compound  space group  case  method  calculated minimum vertical band gap [eV]  measured
WO3  Pm-3m  -  revPBE  1.706  WO3 (P21/c): smallest direct gap 3.5 eV (direct optical gap, photoelectrochemical)
GeSn2N4  P21/m  +2% biaxial strain in the (001) plane  PBEsol  0.205  -
MgCl2  Pnnm, No. 58  -  GW (G₀W₀@PBE)  7.607  MgCl2 (R-3m): band gap 9.2 eV
ordered Ga0.5Al0.5N  P3m1, No. 156  +3% isotropic strain within the (0001) plane  GW (G₀W₀@PBE)  3.736  -
ScInGa2O6  Cm, No. 8  -  GW (G₀W₀@PBE)  3.323  -
SnSi5  Imm2  -1% biaxial strain in the (001) plane  HSE06@PBE  1.126  -
InS  I4/mcm  +0.75% uniaxial strain along [110]  r2SCAN  0.438  unstrained InS (orthorhombic, Pnnm): smallest direct gap 2.58 eV (single crystal, 10 K, optical absorption)
ordered Cd0.25Hg0.25Zn0.5S  Cm, No. 8  (010)-plane biaxial strain: -3.6%, cell clamped out of plane  PBE0@PBE  2.776  -
ordered Ga0.75Al0.25Sb  P3m1, No. 156  -  HSE06@PBE  0.674  -
ordered CdSe0.4Te0.6  I-4m2, No. 119  +3.6% [110]/[001] shear strain  RPBE  0.650  -
MgZn2O3  P-3m1, No. 164  pressurized to 3 GPa  PBE+D4  1.965  MgZn2O3 (alloy, P63mc): band gap 3.99 eV (film, optical transmission)
ordered Hf0.25Ti0.75O2  Immm, No. 71  +1.5% isotropic strain within the (001) plane  HSE06  3.642  -